Calculated properties

| Compound | Symmetry | Case | Functional | Remark | Calculated minimum vertical band gap [eV] | experiment |
|---|---|---|---|---|---|---|
| Cd2SnMgO4 | Pmm2, No. 25 | - | PBE0@PBE | - | 3.241 | - |
| In2GaAlS6 | P-6m2, No. 187 | - | DFT (LDA) | - | 0.254 | - |
| Zn3SSeTe | Imm2 | - | HSE06@PBE | - | 2.050 | - |
| Pb2MgS2Se | P-3m1 | +2% biaxial strain in the (0001) plane | GW (G0W0 from LDA) | - | 1.224 | - |
| ordered SnSe0.8Te0.2 | C2/m, No. 12 | pressure: 0.5 GPa | TASK | doubtful: the gap is so narrow that the bands may be crossed or inverted | 0.079 | SnSe0.8Te0.2 (alloy, Pnma) at ambient pressure: optical gap = 0.6 eV (298 K, Te content approximately 20%, near solubility limit) |
| MgCdZn2S4 | P3m1 | -1.5% biaxial strain in the (0001) plane | HSE06+D3(BJ) | - | 2.775 | - |
| ordered Mg0.5Zn0.5O | P3m1, No. 156 | - | B3LYP+D4 | - | 4.029 | Mg0.5Zn0.5O (alloy, P63mc): band gap = 4.5 eV (film) |
| W3MoSe4Te4 | P3m1, No. 156 | - | DFT-HSE06 | - | 0.916 | - |